Simulation summary

Within DFT (LDA), Pd2AgSn intermetallic [P4/mmm] is found to have an electronic density of states near the Fermi level (within about 0.2 eV) of 0.409 states/eV per atom.
Within r2SCAN-L, palladium nickel germanide (PdNiGe) [P4/nmm] is found to have a mean atomic volume of 14 A^3/atom.
Within DFT-HSE06, titanium molybdenum phosphide (TiMoP2) [P-3m1] is found to have a mean atomic volume of 14 A^3/atom.
2H-gallium monophosphide (under biaxial strain of -0.75% in the (11-20) plane) was studied in PBEsol on HSE06 bands with spin–orbit coupling, where its orientation-averaged mobility of holes at 300 K equals 349.6 cm²/Vs, its in-plane averaged hole mobility μh (strained plane, T = 300 K) equals 419.2 cm²/Vs and its component of the hole mobility tensor normal to the strained plane at 300 K equals 210.4 cm²/Vs. Experimentally, unstrained GaP (F-43m) has a hole mobility of 150 cm²/(V s) (300 K, handbook's upper value for pure samples).
silver nickel silicide (AgNi2Si) [I4/mcm] was studied in DFT-r2SCAN, where its calculated density equals 8.299 g/cm3, its average nearest-neighbour interatomic distance equals 2.352 Å, its a-axis lattice constant equals 5.260 Å, its c-axis length equals 7.328 Å and its average nearest-neighbor distance at the 12-coordinate Ag site equals 2.654 Å.
Within PET-OMat-S (machine-learned potential), MgYRhCu intermetallic [F-43m] is found to have a bulk modulus B of 88 GPa.
cesium lithium antimonide (CsLi2Sb) [Amm2] was studied in DFT-HSE06 (remark: doubtful), where its hole eff. mass (directional harmonic avg.) equals 0.380 m_e.
gold iridium telluride (AuIrTe2) [R-3m] was studied in PET-OMat-S (machine-learned potential) (remark: without LO-TO splitting), where its highest-frequency Γ mode without LO–TO splitting equals 216 cm-1.
Within CHGNet 0.3.0+D3(BJ) (machine-learned potential), Sn2S3Se [P-1] (under biaxial strain of +1.6% in the (100) plane) is found to have a strain energy of 2.326 meV per atom and an average in-plane stress (tensile positive) of 1.057 GPa.
barium strontium telluride (Ba4SrTe5) [R-3m] was studied in rev-vdW-DF2, where its hole eff. mass (directional harmonic avg.) equals 0.284 m_e, its Hill-averaged shear modulus GH equals 20.26 GPa, its isotropic Young's modulus in the Voigt–Reuss–Hill (VRH) scheme equals 50.58 GPa, its elastic constant C11 equals 58.80 GPa and its elastic constant C12 equals 16.85 GPa.
Within MN15-L, PoGa2S4 [I4/m] (biaxially strained by +3.6% in the (001) plane, cell otherwise fixed) is found to have a theoretical bandgap energy of 2.1 eV.
Within SevenNet-l3i5 (machine-learned potential), strontium hafnium platinum oxide (Sr2HfPtO6) [C2/m] (under biaxial strain of +1.5% in the (001) plane) is found to have a strain energy of 4.230 meV per atom and an average in-plane stress (tensile positive) of 3.397 GPa.
Within PET-MAD-S 1.6 (machine-learned potential), Zr5Pt3 intermetallic [P-4m2] is found to have an enthalpy of formation of -0.7 eV atom⁻¹.
scandium monosilicide [Pnma] was studied in DFT-r2SCAN, where its calculated density equals 3.358 g/cm3, its average nearest-neighbour interatomic distance equals 2.590 Å, its a-axis lattice constant equals 7.390 Å, its lattice parameter b equals 3.663 Å, its c-axis length equals 5.337 Å and its average nearest-neighbor distance at the 7-coordinate Sc site equals 2.828 Å. Experimentally, ScSi (CrB type, Cmcm) has a density of 3.36 g/cm³.
beryllium mercury sulfide (BeHg3S4) [P-43m] was studied in DFT-PBEsol, where its hole eff. mass (directional harmonic avg.) equals 0.865 m_e, its Hill-averaged shear modulus GH equals 22.90 GPa, its isotropic Young's modulus in the Voigt–Reuss–Hill (VRH) scheme equals 61.75 GPa, its elastic constant C11 equals 86.17 GPa and its elastic constant C12 equals 58.66 GPa.
indium aluminum phosphide (In4AlP5) [Imm2] was studied in mBEEF (remark: doubtful: the cell isn't fully relaxed), where its theoretical minimum vertical band gap equals 1.571 eV. As measured, Al0.2In0.8P (P63mc) has a band gap of 1.8 eV (nanostructure, 300 K, broad cathodoluminescence peak assigned to the shell).
Within rev-vdW-DF2, Pt2CuSi [P4/mmm] is found to have an electronic density of states near the Fermi level (within about 0.2 eV) of 0.366 states/eV per atom and an average band velocity magnitude at EF of 6.177 10⁵ m/s.
Within DFT-PBEsol, zinc-blende GaSb [F-43m] (+2.4% biaxial strain in the (111) plane, other dimensions held) is found to have a strain energy of 10.56 meV per atom and an average in-plane stress (tensile positive) of 2.740 GPa.
Within DFT-r2SCAN, Ba2P [I4/mmm] (on the lattice of Ba2As) is found to have a lowest ω_opt(Γ) (< 0 if imaginary) of -37.45 cm-1.
tin germanide (SnGe3) [R-3m] (+2% axial strain in the [11-20] direction) was studied in DFT-r2SCAN, where its c-axis length equals 40.88 Å, its calculated density equals 5.346 g/cm3, its average nearest-neighbour interatomic distance equals 2.496 Å, its d_min(Ge–first shell) equals 2.458 Å, its maximum first-shell bond length around germanium equals 2.612 Å and its average lateral strain equals -0.408 %.
CdAl2SeTe3 [P1] (+3% [010] uniaxial strain, lateral dimensions fixed) was studied in DFT-PBEsol, where its strain energy equals 3.693 meV per atom and its σ (uniaxial, tension positive) equals 1.284 GPa.
Within DFT-r2SCAN, barium palladium zinc silicide (BaPdZnSi) [R3m] is found to have a calculated density of 5.953 g/cm3, an average nearest-neighbour interatomic distance of 2.708 Å and an average distance from Si to its 6 nearest neighbors of 2.559 Å.
cobalt molybdenum nitride (CoMoN2) [P6_3mc] was studied in DFT-PBEsol, where its mean atomic volume equals 10 A^3/atom.
MgHg4SeTe4 [Imm2] was studied in DFT-PBEsol, where its mean atomic volume equals 33 A^3/atom.